DFT results

formula; symmetry; method; result; experiment
GdB6 (gadolinium hexaboride); No. 221; vdW-DF2; spin magnetic moment of Gd 6.72 Bohr magnetons; ordered moment 6.9 μB (for Gd, by neutron diffraction)
CdGdCsSe3; No. 63; DFT (PBEsol); spin magnetic moment of Gd 6.88 Bohr magnetons; -
Gd5Si3; No. 193; LAK; spin magnetic moment of Gd 7.29 Bohr magnetons; -
cubic Laves phase Fe2Gd; -; revPBE+D3; "spin magnetic moment of Gd 7.26 Bohr magnetons; spin magnetic moment of Fe 1.89 Bohr magnetons"; -